With PBE+U, we obtain for La<sub>4</sub>AgCoO<sub>8</sub> [Cmmm] an average volume per atom of 14.7 Å³ per atom.
Calculations on bcc elemental gallium [Im-3m] with PBEsol yield an average volume per atom of 18.1 Å³ per atom. As measured, Ga (Cmcm) has a volume of 18.68 Å³/atom (257 K, diffraction).
With PBEsol, we obtain for KLaSn<sub>2</sub>O<sub>6</sub> [P4/mmm] (under uniaxial strain of +2% in the [001] direction) an average volume per atom of 13.6 Å³ per atom.
With PET-OMAD-S (machine-learned potential), we obtain for Ga<sub>5</sub>AlN<sub>6</sub> [Cm] (-1.2% (001) biaxial strain) an average volume per atom of 11.0 Å³ per atom.
With rev-vdW-DF2, we obtain for Ge<sub>3</sub>SO<sub>6</sub> [Cmcm] an average volume per atom of 14.8 Å³ per atom.
With PET-OMat-S+D3(BJ) (machine-learned potential), we obtain for titanium(IV) oxide [Fd-3m] an average volume per atom of 24.6 Å³ per atom. Measurements on TiO2 (P42/mnm) find a volume of 10.39 Å³/atom (300 K, diffraction).
With rigid-ion Morse (force field), we obtain for cubic BaZrO3 [Pm-3m] (-1.6% biaxial strain in the (110) plane) an average volume per atom of 14.5 Å³ per atom. In the lab, unstrained BaZrO3 (Pm-3m) shows a volume of 14.73 Å³/atom (diffraction).
Calculations on Ru<sub>2</sub>GeSi [P2<sub>1</sub>] (-3% (001) biaxial strain) with SevenNet-l3i5+D3(BJ) (machine-learned potential) yield an average volume per atom of 13.4 Å³ per atom.
Calculations on GaAlN2 [Cm] with LDA yield an average volume per atom of 10.7 Å³ per atom.
Calculations on PtCoSe<sub>2</sub> [R-3m] with PBEsol yield an average volume per atom of 17.3 Å³ per atom.
Calculations on Li2TaNbO6 [R3] (+1.5% biaxial strain in the (10-10) plane) with PBEsol yield an average volume per atom of 11.3 Å³ per atom.
Calculations on cubic perovskite potassium tin triiodide (pressurized to 8 GPa) with LDA yield an average volume per atom of 35.2 Å³ per atom.
Calculations on SnZnSe<sub>2</sub> [R-3m] with MACE-MPA-0 (machine-learned potential) yield an average volume per atom of 23.3 Å³ per atom.
With PET-OMat-S (machine-learned potential), we obtain for C15 LaNi<sub>2</sub> (-1% (110) biaxial strain) an average volume per atom of 16.4 Å³ per atom. In the lab, unstrained LaNi2 (Fd-3m) shows a volume of 16.56 Å³/atom (diffraction).
With PBEsol, we obtain for Co<sub>3</sub>Al<sub>5</sub> [Pm] (+1% (001) biaxial strain) an average volume per atom of 12.7 Å³ per atom.
With PBEsol, we obtain for Sr2ZrRuO6 [I4/m] an average volume per atom of 12.8 Å³ per atom.